Simulation summary

Compound & Space group & System & Functional & Remark & Total magnetic moment per atom [μB per atom] & observed \\
\hline
inverse Heusler Mn2CoGa (110) surface & #216 & 6.0 Å film & PBEsol & doubtful & 1.1 & - \\
GdCo2B2 & #139 & - & PBEsol+SOC & - & 1.4 & saturation moment per atom = 1.28 μB \\
LaCmCl6 & #174 & - & MS0 & - & 0.9 & - \\
VSn2Se6 & #12 & - & LDA & - & 0.1 & - \\
La2CoNiO6 (11-20) surface & #148 & 8.1 Å film & PBEsol & - & 0.3 & - \\
Zr3Co3Zn2Hg & #38 & - & PBEsol & - & 0.0 & - \\
MnFeGe (010) surface & #59 & 5.7 Å film & LDA & - & 1.8 & - \\
Fe2Pt3Ni (110) surface & #123 & 3.8 Å film & r²SCAN & - & 1.5 & - \\
V2AlFe5 & #21 & - & PBEsol & doubtful & 0.9 & - \\
RuInI6 & #5 & 2D sheet, 2 layers & rev-vdW-DF2 & - & 0.1 & - \\
Co2Cu2Al (001) surface & #139 & 21.3 Å film & LDA & - & 0.2 & - \\
L12 VCo3 (111) surface & - & 8.0 Å film & r²SCAN & doubtful & 0.6 & - \\
YNp3Sb4 & #221 & - & r²SCAN & - & 1.5 & - \\
FeCoNi3 (110) surface & #107 & 5.2 Å film & HISS & doubtful: the cells may be in different spin or electronic states, so their differences needn't come from the stated change & 1.5 & - \\
ThCrS3 (001) surface & #62 & 8.8 Å film & HSE06 & not the ground state & 0.8 & - \\
Y2Co2Ga (100) surface & #65 & 3.7 Å film & r²SCAN & - & 0.4 & - \\
CaMnF6 (100) surface & #12 & 11.7 Å film & r2SCAN+rVV10 & - & 0.4 & - \\
α-Sr2VO4 & I4/mmm & (100) surface, 5.7 Å film & PBEsol & - & 0.1 & - \\
Mn3InGaAl & Pm & - & LDA & - & 1.3 & - \\
KFeCl4 (001) surface & #14 & 9.7 Å film & r2SCAN+rVV10 & - & 0.8 & - \\
Fe3Al (100) surface & #139 & 4.0 Å film & r²SCAN & - & 1.9 & - \\
NiCuF6 (11-20) surface & #148 & 7.3 Å film & vdW-DF-cx & doubtful & 0.2 & - \\
BaIrPtO6 (11-20) surface & #149 & 7.9 Å film & r²SCAN & - & 0.0 & - \\
MoInO4 & Cmmm & - & HSE06 & - & 0.2 & - \\
UAsS & #129 & - & TM & - & 0.8 & saturation moment per atom = 0.39 μB (4.2 K, spontaneous moment from easy-axis magnetisation) \\
CrTe2I & #12 & 2D sheet, 2 layers & r2SCAN+D3(BJ) & - & 0.8 & - \\
MgNi5 & - & (010) film, about 11 Å thick & mBEEF & - & 0.5 & - \\
FeCoNi4 & #25 & - & r2SCAN+rVV10 & - & 1.3 & - \\
VOCl & #59 & - & LDA & - & 0.7 & - \\
Ba2LaRhO6 (110) surface & #225 & 6.0 Å film & r²SCAN & - & 0.2 & - \\
U2RhC2 & #139 & - & PBEsol+SOC & doubtful & 0.2 & - \\
Ta2VFe (110) surface & #123 & 6.5 Å film & MGGAC & - & 0.6 & - \\